Q: What does r2SCAN give for tetragonal Hf<sub>5</sub>MnRu<sub>4</sub> (P4/mmm) (remark: the magnetic order is undecided)?
A: The net magnetic moment is 0.01 μB per atom.

Task: estimate the r2SCAN+rVV10 result for orthorhombic F<sub>7</sub>OPSn (110) (Pbca).
Answer: surface energy 0.17 J/m²

Task: estimate the HSE06 result for tetragonal Ca<sub>2</sub>N<sub>2</sub>Zn (I4/mmm).
Answer: theoretical least direct gap 1.97 eV
Measurements on it find a smallest direct gap of 1.9 eV (crystalline Ca2N2Zn, powder).

Task: estimate the r2SCAN result for cubic InMgPt (F-43m).
Answer: formation energy -0.68 eV per atom

Task: estimate the the study of adsorption in HSE06+D4 (starting from r2SCAN's structures) result for orthorhombic Au<sub>3</sub>GaY (001) (Pnma).
Answer: adsorption energy of H by HSE06+D4 -0.22 eV, adsorption energy of CO by HSE06+D4 -0.86 eV and adsorption energy of H less that of CO by HSE06+D4 0.64 eV

Task: estimate the r2SCAN result for Cu2ZnGeTeS3 (P1).
Answer: density 4.97 g/cm³, energy above competing phases 49 meV/atom and cohesive energy 3.47 eV/atom

Q: What does HSE06 (on a learned potential's structures, which DFT didn't relax again where its forces were small, with any size correction from that potential's own relaxations, and in HSE06's lattice) give for rhombohedral FeLuO<sub>4</sub>Zn (R3m) (ion: Li, by: interstitial, directions: 1)?
A: The migration barrier for interstitial Li along the easiest path, by HSE06 is 0.299 eV.

Q: What does r2SCAN+rVV10 give for monoclinic Ag<sub>2</sub>HgPbS<sub>2</sub>Se<sub>2</sub> (40-1) (C2) (remark: perhaps lowered by a distortion)?
A: The surface energy is 0.42 J/m².

Task: estimate the HSE06 result for SrCu2GeS4 (I-42m).
Answer: theoretical least direct gap 1.97 eV

Task: estimate the the study of adsorption in HSE06 (starting from r2SCAN's structures) result for zircon-type lutetium orthovanadate (100).
Answer: adsorption energy of OH by HSE06 2.38 eV

Task: estimate the r2SCAN result for hexagonal AgSb<sub>3</sub>Zr<sub>5</sub> (P6<sub>3</sub>/mcm).
Answer: volume 21.4 Å³ per atom

Task: estimate the r2SCAN result for hexagonal Cu<sub>2</sub>LaMg (0001) (P6<sub>3</sub>/mmc).
Answer: adsorption energy of H2O by r2SCAN -0.65 eV, adsorption energy of NH3 by r2SCAN -0.74 eV and adsorption energy of H2O less that of NH3 by r2SCAN 0.094 eV

Q: What does r2SCAN give for cubic Rh<sub>34</sub>S<sub>30</sub>Si (Pm-3m) (no spin)?
A: The volume is 15.3 Å³ per atom.

Q: What does PBEsol give for hexagonal Si<sub>3</sub>Ti<sub>3</sub>V<sub>2</sub> (P6<sub>3</sub>/mcm)?
A: The density is 4.89 g/cm³, the energy above competing phases is -30 meV/atom and the states at Fermi level is 0.81 per eV per atom.

Q: What does r2SCAN give for orthorhombic AlBaPt<sub>2</sub> (Pmmn)?
A: The formation energy is -0.98 eV per atom.

Task: estimate the r2SCAN result for tetragonal In<sub>2</sub>SeSi (110) (I-42d).
Answer: ionization potential 5.14 eV